We ran PBE+D3(BJ) on monoclinic InVS2Se2 (Cm, #8) (+2.25% uniaxial deformation along [001]) and found that its DOS within ~0.2 eV of EF is 0.264 states/eV per atom, its spin polarization P close to the Fermi level is 76.25 %, its largest atomic spin magnetic moment is 1.718 μB, its total energy per atom referenced to zero strain is 2.251 meV atom⁻¹ and its uniaxial tensile stress (negative in compression) is 1.535 GPa.

We ran DFT-PBEsol on cubic ZnIn2S4 (Fd-3m, #227) and found that its polycrystalline shear modulus in the Voigt-Reuss-Hill approximation is 30.50 GPa, its polycrystalline Young's modulus (Hill) is 80.84 GPa, its elastic constant C11 is 101.6 GPa, its elastic constant C12 is 64.83 GPa and its elastic constant C44 is 42.84 GPa.

Experiment gives Ta2O5 (Pmmm) a volume of 12.73 Å³/atom (diffraction). When B-Ta2O5 is calculated with DFT-r2SCAN, the cell volume per atom is 12.0 Å3/atom.

When ZnSnN2 (P-6m2) is calculated with r2SCAN+D3(BJ)-ATM, the calculated VBM–CBM gap is 0.00 eV.

We ran MACE-MPA-0 (machine-learned potential) on orthorhombic Pt2GeSi (Pmc2_1, #26) (+1.5% equibiaxial strain in (001)) and found that its cell volume per atom is 16.2 Å3/atom.

When trigonal W2Ti2S3Se5 (P3m1, #156) is calculated with DFT (LDA), the DOS within ~0.4 eV of EF is 0.293 states/eV per atom.

When TiCo2Mn (Fm-3m) is calculated with DFT-PBEsol, the magnetization M is 1.21 μB/atom.

We ran DFT-PBE on cubic K2MoCl6 (Fm-3m, #225) (+1.5% equibiaxial strain in (111)) and found that its magnetization M is 0.22 μB/atom.

Experiment gives FeAs (westerveldite, Pnma) a formation enthalpy of -43.51 kJ/mol, or -0.2255 eV/atom (298.15 K). We ran PET-OMat-S (machine-learned potential) on cubic FeAs (F-43m, #216) and found that its heat of formation is 0.32 eV atom⁻¹.

We ran DFT-r2SCAN on tetragonal Hg2ZnSe3 (I-4m2, #119) and found that its cell volume per atom is 27.2 Å3/atom.

When hexagonal KSrCO3F (P-6m2, #187) (+4.5% uniaxial deformation along [0001]) is calculated with DFT-r2SCAN (remark: doubtful), the hole effective mass (harmonic mean over directions) is 1.936 mₑ.

When orthorhombic Ga2PAs (Pmn2_1, #31) (-1% equibiaxial strain in (001)) is calculated with DFT-PBEsol, the total energy per atom referenced to zero strain is 1.872 meV atom⁻¹ and the avg. in-plane stress (+ = tension) is -1.324 GPa.

When 4H-Ge (P63/mmc) (+4.5% biaxial strain in the (0001) plane) is calculated with DFT-PBEsol, the (0001) out-of-plane strain is -1.456 %.

When tetragonal NaLaTi2O6 (P4/mmm, #123) is calculated with WC (remark: doubtful: it includes the strain energy of another functional's geometry), the heat of formation is -3.22 eV atom⁻¹.

When rhombohedral Co3Al2VO8 (R-3m, #166) is calculated with PBE+U, the heat of formation is -2.30 eV atom⁻¹.

We ran DFT-r2SCAN on tetragonal Mg4AlNbO8 (I-4, #82) and found that its calculated VBM–CBM gap is 4.11 eV.

When monoclinic CaZnO2 (Cm, #8) is calculated with DFT-PBE, the cell volume per atom is 14.5 Å3/atom.

We ran DFT-PBE on an ultrathin sheet of GeBiSbS4 (+2% equibiaxial in-plane strain) (remark: doubtful) and found that its E_vac − E_VBM is 5.84 eV.

When orthorhombic GaAlB2As4 (Pmm2, #25) is calculated with PET-MAD-S 1.6 (machine-learned potential) (remark: doubtful: it includes the strain energy of another functional's geometry), the heat of formation is 0.44 eV atom⁻¹.

We ran DFT-PBEsol on trigonal AgAlS2 (P3m1, #156) (remark: without LO-TO splitting) and found that its highest optical phonon frequency at Γ is 445 cm^-1.

We ran GLLB-SC on monoclinic Cd4HgZnS6 (Cm, #8) and found that its calculated VBM–CBM gap is 1.83 eV.

When unstrained Pt3Ga (P4/mbm) is measured, the volume is 14.76 Å³/atom (diffraction). When L12 Pt3Ga (Pm-3m, #221) (+3% uniaxial deformation along [001]) is calculated with revTPSS, the cell volume per atom is 14.8 Å3/atom.

We ran DFT-r2SCAN on PbZnSTe (P4/mmm) (at 0.5 GPa) and found that its cell volume per atom is 25.4 Å3/atom.

We ran DFT (LDA) on trigonal CdSiAs2 (P3m1, #156) (under 1 GPa) and found that its DOS within ~0.2 eV of EF is 0.370 states/eV per atom and its mean Fermi velocity ⟨vF⟩ is 4.155 10⁵ m/s.